full-Heusler FeCo2Ge by AM05+SOC -> magnetic moment 1.37 μB per atom [experiment: saturation moment per atom 1.43 μB (L2_1)]
Zr2TaSe4Te2 (C2/m, No. 12) by r2SCAN+D3(BJ) -> VRH shear modulus G 21.55 GPa, isotropic Young's modulus in the Voigt–Reuss–Hill (VRH) scheme 52.16 GPa, polycrystalline Poisson's ratio ν (Hill average) 0.210
VNO2F6 (Cmmm, No. 65), under 4 GPa by optPBE-vdW -> minimum optical phonon frequency ω_min at the Γ point (imaginary modes negative) -31.76 cm⁻¹
Sc2TiSnN (scandium titanium tin nitride) (P4/mmm, No. 123) by DFT (PBEsol) -> elastic stiffness constant C33 278.9 GPa, elastic stiffness constant C44 77.28 GPa, polycrystalline Poisson's ratio ν (Hill average) 0.259, longitudinal acoustic velocity (polycrystalline average) 6.441 km/s, polycrystalline transverse sound velocity 3.675 km/s, Debye temperature from elastic constants 480.8 K
SrPdBr6 (strontium palladium bromide) (R-3m, No. 166) by DFT-LDA (remark: doubtful: it includes the strain energy of another functional's geometry) -> E_form -1.20 eV/atom
InAl3Ga2N6 (indium aluminum gallium nitride) (Cm, No. 8) by r2SCAN meta-GGA -> minimum optical phonon frequency ω_min at the Γ point (imaginary modes negative) 144.3 cm⁻¹, mean clamped-ion dielectric constant 5.015, polarization-averaged long-wavelength refractive index 2.239
MoSiN2 (P3m1) by DFT (PBEsol) -> elastic stiffness constant C13 146.4 GPa, elastic stiffness constant C33 530.7 GPa, elastic stiffness constant C44 136.8 GPa, polycrystalline Poisson's ratio ν (Hill average) 0.310, longitudinal acoustic velocity (polycrystalline average) 8.434 km/s, polycrystalline transverse sound velocity 4.422 km/s
RhAgCu2 intermetallic (Pmm2, No. 25) by DFT-LDA -> mean atomic volume 13.0 Å^3/atom
Mg2Sn2Se3Te (Cm, No. 8) by B1WC -> theoretical direct gap Eg,dir 1.273 eV
CaF2-type platinum dialuminide, +2.25% shear deformation between [001] and [110] by HSE06 hybrid DFT -> minimum optical phonon frequency ω_min at the Γ point (imaginary modes negative) 230.3 cm⁻¹
Cs2MgH4 (cesium magnesium hydride) (I4/mmm, No. 139) by DFT (PBEsol) (remark: without LO-TO splitting) -> highest phonon wavenumber at q = 0 (without LO–TO splitting) 1034 cm⁻¹
MgZn3S2Te2 (C2) by HISS -> theoretical band-gap energy 3.10 eV
WAs2 (P6422), on the lattice of TaAs2 by DFT (PBEsol) (remark: doubtful) -> DOS near EF (about ±0.2 eV) 0.621 states/eV per atom
TiSi2C3 (Pmm2) by DFT (PBEsol) (remark: doubtful) -> mh* (harmonic average over directions) 1.006 mₑ
Mo5Ru3 (Cmmm) by DFT (PBEsol) -> theoretical band-gap energy 0.00 eV
Hf2Nb2N3 (hafnium niobium nitride) (I4/mmm, No. 139) by r2SCAN meta-GGA -> mean atomic volume 12.5 Å^3/atom
Ga5PAsSb3 (R3m, No. 160), uniaxial strain ε = +0.5% along [11-20] by PET-OMat-S (machine-learned potential) -> elastic strain energy 0.147 meV/atom, σ (uniaxial, tension positive) 0.373 GPa
V2B3 (Cmcm) by SOGGA11 -> mean atomic volume 8.7 Å^3/atom [experiment: volume 8.41 Å³/atom (diffraction)]
calcium monophosphide (C2/m, No. 12) by HSE06 hybrid DFT -> DOS near EF (about ±0.2 eV) 0.039 states/eV per atom
Al5P3Sb2 (I-4m2, No. 119) by DFT (PBEsol) (remark: doubtful) -> mean clamped-ion dielectric constant 9.944, lattice thermal conductivity (κxx + κyy + κzz)/3 at room temperature 18.46 W m-1 K-1, phonon thermal conductivity perpendicular to the c-axis at room temperature 22.83 W m-1 K-1, mean κ_lat of the monoisotopic crystal at room temperature 18.58 W m-1 K-1, polarization-averaged long-wavelength refractive index 3.153
K3Na3Sb2AsH3 (R3, No. 146) by r2SCAN meta-GGA -> mh* (harmonic average over directions) 0.778 mₑ, highest zone-center phonon frequency of the computed cell 2009 cm⁻¹, energy of mixing ΔE_mix (reference states: KNaSbH and KNaAsH, both in space group P3m1) 2.234 meV/atom
HgZn5S5Se (P3m1, No. 156) by r2SCAN meta-GGA -> theoretical direct gap Eg,dir 1.253 eV
Zr2Ti2Pd3PtSi4 (Fmm2, No. 42) by HSE06 hybrid DFT -> theoretical band-gap energy 1.11 eV
SbSe2S3F (P1, No. 1), lattice parameters set to AsSe2S3F values by HISS -> theoretical band-gap energy 1.51 eV